Simulation summary

DFT (r2SCAN) run on CrMoW (P3m1) (remark: metallic, and in good metals electrons carry most of the heat) finished: ratio of bulk modulus to shear modulus = 2.01, compressional wave velocity = 5.90 km/s, shear sound velocity = 3.23 km/s, Debye velocity = 3.60 km/s, characteristic Debye temperature Θ = 440 K, lower limit of lattice thermal conductivity = 1.2 W/m·K
DFT (r2SCAN) run on K2Cr3O10 (P21/c) finished: volume per atom = 16.0 Å³/atom; vs expt.: volume 16.40 Å³/atom (diffraction)
DFT (r2SCAN) run on Sc4C2BiAs (P-6m2) finished: wavelength at the reflectance minimum = 740 nm, dip reflectivity R_dip = 40 %
GW (G₀W₀@r2SCAN) run on Zn2Si2AsP3 (C2) finished: calculated electronic band gap = 2.04 eV
r2SCAN shifted to the HSE06 gap run on PbNa3F7 (Cm) finished: refractive index for 589 nm light polarised parallel to the a-axis = 1.46, n (E ∥ b, λ = 589 nm) = 1.48, refractive index at 589 nm normal to the ab plane = 1.48
DFT (r2SCAN) run on Sn3Pd12Mo (P4/mmm) finished: shortest Mo–Pd distance = 2.74 Å, smallest palladium–palladium separation d_min = 2.74 Å, shortest Pd–Sn distance = 2.80 Å
r2SCAN+rVV10 run on SbClF10 (Pbcm) finished: shortest Cl–F distance = 1.56 Å, shortest Sb–F distance = 1.88 Å
DFT (r2SCAN) run on SrNiSn2 (Pnma) finished: Sr 4d PDOS at EF (states/eV/Sr atom) = 0.32, Ni 3d PDOS at EF (states/eV/Ni atom) = 0.43, Sn 5s PDOS at EF (states/eV/Sn atom) = 0.041, Sn 5p PDOS at EF (states/eV/Sn atom) = 0.35
hybrid DFT (HSE06) run on YPm2Li3Te6 (C2/m) (remark: 4f levels left out) finished: calculated electronic band gap = 1.41 eV
r2SCAN + spin-orbit coupling run on Rh5CsSe8 (C2/m) finished: spin-splitting energy ΔE (VB) = 0.00 meV, VB spin-splitting coefficient α = 0.00 eV Å, spin-orbit-induced spin splitting in the conduction band = 0.00 meV, spin-splitting coefficient α for conduction electrons = 0.00 eV Å
DFT (r2SCAN) run on Au4PtMg2 (I4/mmm) finished: smallest gold–gold separation d_min = 2.79 Å, shortest Mg–Pt distance = 2.79 Å
r2SCAN+U run on TiLaF6 (Immm) finished: net magnetization = 0.12 μ_B/atom
DFT (r2SCAN) run on La3Ag2Au4 (C2/m) finished: occupation n_5d per Au atom = 9.6, Au 5d-band center vs. EF (occupied states) = -4.72 eV
r2SCAN+rVV10 run on C17H19IN2O (P-1) finished: magnitude of the I quadrupole coupling constant = 1803 MHz, max. NQR freq. (I) = 540 MHz
r2SCAN+rVV10 run on ScLa3Se4 (Cmmm) (remark: metallic, and in good metals electrons carry most of the heat) finished: ratio of bulk modulus to shear modulus = 2.34, compressional wave velocity = 4.45 km/s, shear sound velocity = 2.32 km/s, Debye velocity = 2.60 km/s, characteristic Debye temperature Θ = 260 K, lower limit of lattice thermal conductivity = 0.57 W/m·K
DFT (r2SCAN) run on ScZr2C2 (Immm) finished: principal EFG component Vzz at the Sc site = 5.63 ×10²¹ V/m², Sc-site field-gradient asymmetry parameter = 0.04, magnitude of the Sc quadrupole coupling constant = 29.9 MHz, max. NQR freq. (Sc) = 6.41 MHz, principal EFG component Vzz at the Zr site = -9.47 ×10²¹ V/m², Zr-site field-gradient asymmetry parameter = 0.29